Crystal & Space group & System & Theory & Remark & Result & observed \\
\hline
litharge (lead monoxide) & - & - & optB88-vdW & - & theoretical lowest direct bandgap 2.196 eV & smallest direct gap 2.84 eV (300 K, optical absorption) \\
InGa2P2As & P1 & - & DFT (r2SCAN) & - & reciprocal of the direction-averaged inverse hole effective mass 0.177 m_e; maximum phonon frequency at Γ (simulation cell) 362.9 cm-1; energy of mixing ΔE_mix (reference states: Ga3P2As and In3P2As, both in space group C222) 17.31 meV per atom & - \\
manganese metal & R-3m & biaxially strained by -2% in the (0001) plane & DFT (r2SCAN) & - & unit-cell parameter a 2.408 Å; unit-cell edge length c 18.16 Å; theoretical density 9.005 g/cm³; average nearest-neighbor distance ⟨dNN⟩ 2.408 Å; distance from manganese to the closest atom in its first coordination shell 2.408 Å; distance from manganese to the furthest atom in its first coordination sphere 2.450 Å & unstrained Mn (body-centred cubic): density 7.43 g/cm³ \\
W4Rh & I4/mmm & - & r²SCAN+SOC & - & average volume per atom 16 A^3/atom & - \\
Ti4C2SbP & P-6m2 & - & DFT (r2SCAN) & - & unit-cell parameter a 3.208 Å; unit-cell edge length c 12.33 Å; theoretical density 5.566 g/cm³; average nearest-neighbor distance ⟨dNN⟩ 2.296 Å & - \\
Sn2Ge3Si3 & Pm & - & DFT-PBEsol & - & density of electronic states g(E) within roughly 0.4 eV on either side of the Fermi level 0.066 states/eV per atom; Voigt–Reuss–Hill shear modulus 42.78 GPa; E_VRH 105.7 GPa; isotropic Poisson ratio (VRH) 0.235; empirical Vickers hardness estimate 6.460 GPa; vL (polycrystal) 5.172 km/s & - \\
ScSeCl & F-43m & - & DD-r²SCANH & - & threshold energy for strong absorption (10 per micrometer) 3.227 eV; R(589 nm) 22.92 %; real part of the complex refractive index at 589 nm 2.837; extinction coefficient at 589 nm 0.000; real part of the complex refractive index at 193 nm 0.951; extinction coefficient at 193 nm 0.976 & - \\
Sr2AuCu & R3m & - & DFT-PBEsol & - & density of electronic states g(E) within roughly 0.2 eV on either side of the Fermi level 0.576 states/eV per atom; Voigt–Reuss–Hill shear modulus 10.72 GPa; E_VRH 28.21 GPa; elastic constant C11 61.60 GPa; elastic constant C12 31.71 GPa; elastic constant C13 11.38 GPa & - \\
B2PSb & R3m & at 4 GPa & CAM-B3LYP & - & theoretical lowest direct bandgap 5.194 eV & - \\
Hf3TiP4 & P3m1 & - & DFT (r2SCAN) & - & lowest zone-center optical phonon frequency (negative if imaginary) 87.56 cm-1 & - \\
CuGa3P2Se2 & P-4m2 & - & WC & - & average volume per atom 21 A^3/atom & - \\
Ca3InN & Pm-3m & - & vdW-DF3-opt1 & without LO-TO splitting & highest phonon wavenumber at q = 0 (without LO–TO splitting) 284 cm-1 & - \\
Cs2SeI4 & I4/mmm & -1.2% biaxial strain in the (001) plane & r²SCAN+D3(BJ) & - & total energy per atom referenced to zero strain 0.710 meV per atom; mean biaxial stress (tension positive) -0.188 GPa & - \\
β-rubidium silanide & - & - & DFT-PBEsol & - & electron effective mass m* 0.90 m_e & - \\
RaSr2Se3 & P-3m1 & biaxially strained by +2% in the (11-20) plane & vdW-DF2 & - & average volume per atom 37 A^3/atom & - \\
LiSr2AgO4 & P4/mmm & - & DFT (r2SCAN) & doubtful: two programs disagree under PBEsol & reciprocal of the direction-averaged inverse hole effective mass 1.016 m_e & - \\